Simulation summary

Task: estimate the GFN1-xTB (tight binding) result for HfV4C3 (P63/mmc) (at 2.5 GPa) (remark: doubtful: it relaxed to a cell whose proportions differ from the given one's by over 8%).
Answer: V/N 10.7 Å^3/atom

Q: What does DFT-PBEsol give for hexagonal K3Sb (-1% biaxial strain parallel to (0001))?
A: The lowest zone-center optical phonon frequency (negative if imaginary) is 37.27 1/cm.

Q: What does DFT-PBEsol give for Ga5AlN6 (R3)?
A: The lowest zone-center optical phonon frequency (negative if imaginary) is 144.3 1/cm.

Q: What does PBE+D4 give for CuLi2Sb (Fm-3m) (fixed NaLi2Sb cell) (remark: without LO-TO splitting)?
A: The ω_max(Γ) is 252 1/cm.

Task: estimate the HSE06@PBE result for ReLi2Cl6 (R-3) (remark: not the ground state).
Answer: net magnetization 0.33 μB per atom

Q: What does vdW-DF-cx give for SbVS4 (P-6m2) (ferromagnetic (10-10) planes stacked antiferromagnetically) (remark: doubtful)?
A: The D(E) averaged from about 0.4 eV below to about 0.4 eV above EF is 0.606 states/eV per atom.

Q: What does SCAN give for Cu2GeO2 (C2/c)?
A: The theoretical Eg (direct) is 1.685 eV.

Task: estimate the HSE06@PBE result for ordered Hf0.5Zr0.5O2 (P-4m2) ((001) in-plane biaxial strain of +2.4%, no out-of-plane cell relaxation).
Answer: theoretical Eg (direct) 5.990 eV

Task: estimate the PET-OMat-S (machine-learned potential) result for CaSi2 (P4332).
Answer: V/N 21.6 Å^3/atom
When CaSi2 (P-3m1) is measured, the volume is 22.25 Å³/atom (diffraction).

Q: What does PET-OMat-S (machine-learned potential) give for HfWCSi (R3m)?
A: The isotropic shear modulus μ (Hill approximation) is 36.70 GPa, the E_Hill is 103.4 GPa, the elastic tensor component C11 is 259.7 GPa, the elastic tensor component C12 is 139.3 GPa, the elastic tensor component C13 is 154.4 GPa and the elastic tensor component C33 is 280.6 GPa.

Task: estimate the DFT-PBE result for ScGa2Al2N5 (R3m).
Answer: formation energy per atom -1.05 eV atom⁻¹

Q: What does PBE+U give for Ca2Mn2Bi6O13 (Pm)?
A: The V/N is 16.2 Å^3/atom.

Q: What does WC give for B2 LuAu (Pm-3m) (+3% biaxial strain parallel to (001)) (remark: doubtful)?
A: The energy relative to the unstrained structure is 9.171 meV per atom.

Q: What does DFT-r2SCAN give for galena (PbS) (Fm-3m)?
A: The V/N is 26.6 Å^3/atom.
Measurements on it find a volume of 26.15 Å³/atom (diffraction).

Q: What does PBE+D3(BJ) give for ordered MoS1.5Se0.5 (P3m1)?
A: The V/N is 17.8 Å^3/atom.

Q: What does HSE06@PBE give for HfZr2SnS8 (I-4) (at p = 1 GPa)?
A: The theoretical Eg (direct) is 2.236 eV.